r2SCAN predicts that FeCo2Ga intermetallic (space group Cmmm) has a largest single-site spin moment (m_max) of 2.988 Bohr magnetons.
PBE predicts that spinel ZnCr2S4 (space group Fd-3m) (biaxially strained by -2.4% in the (001) plane) has a largest single-site spin moment (m_max) of 2.706 Bohr magnetons, a strain energy per atom of 9.589 meV/atom and a mean in-plane stress (negative in compression) of -3.410 GPa.
HSE06 predicts that the potassium silver vanadium fluoride KAgVF6 (space group F-43m) has a largest single-site spin moment (m_max) of 1.016 Bohr magnetons.
PBE predicts that the strontium ruthenium tin oxide Sr3Ru2SnO9 (space group P4/mmm) (remark: doubtful) has a largest single-site spin moment (m_max) of 1.416 Bohr magnetons.
r2SCAN gives Ba2Mn5Ge3O18 (space group P-6) a largest single-site spin moment (m_max) of 3.040 Bohr magnetons.
PBE predicts that CdMnTe2 (space group Cmmm) (+1% biaxial strain in the (100) plane) has a largest single-site spin moment (m_max) of 4.073 Bohr magnetons, a strain energy per atom of 1.437 meV/atom and a mean in-plane stress (negative in compression) of 0.905 GPa.
Experimentally, MnPSe3 (R-3) has an ordered moment of 4.67 μB (for Mn, give or take 0.15, at 15 K, by neutron total scattering, on a powder). rev-vdW-DF2 predicts that MnPSe3 (space group R-3) (under 8 GPa pressure) has a largest single-site spin moment (m_max) of 3.834 Bohr magnetons.
r2SCAN predicts that BiCrSnO5 (space group C2/m) has a largest single-site spin moment (m_max) of 0.970 Bohr magnetons.
In the lab, MnF2 (P42/mnm) shows an ordered moment of 5 μB (rutile, for Mn). PBE gives rutile MnF2 (space group P42/mnm) a largest single-site spin moment (m_max) of 4.534 Bohr magnetons.
PBE+U gives the europium lutetium oxide EuLu2O4 (space group Pnma) a largest single-site spin moment (m_max) of 6.730 Bohr magnetons.
PBE+U gives Ba3TiMn2O9 (space group Cmm2) a largest single-site spin moment (m_max) of 3.300 Bohr magnetons.
PBE+U gives Ta2CrO6 (space group P42/mnm) a largest single-site spin moment (m_max) of 3.690 Bohr magnetons.
PBE predicts that CuGe2Pb3O6 (space group P4mm) has a largest single-site spin moment (m_max) of 0.072 Bohr magnetons.
PBE+U gives the cesium lithium manganese oxide Cs2Li3MnO4 (space group Ibam) a largest single-site spin moment (m_max) of 3.730 Bohr magnetons.
Experimentally, unstrained NiO (NaCl type, rhombohedrally distorted, R-3m) has an ordered moment of 1.8 μB (for Ni). revPBE gives the nickel oxide NiO (space group R-3m) (+1.2% uniaxial strain parallel to [0001]) a largest single-site spin moment (m_max) of 1.342 Bohr magnetons.
Measurements on Ni (Fm-3m) find an ordered moment of 0.62 μB (for Ni, neutron scattering). PBEsol predicts that Ni (space group Fm-3m) (spins alternating (001) planes) has a largest single-site spin moment (m_max) of 0.000 Bohr magnetons and a ΔE relative to the ferromagnetic (FM) start of 52.31 meV per Ni atom.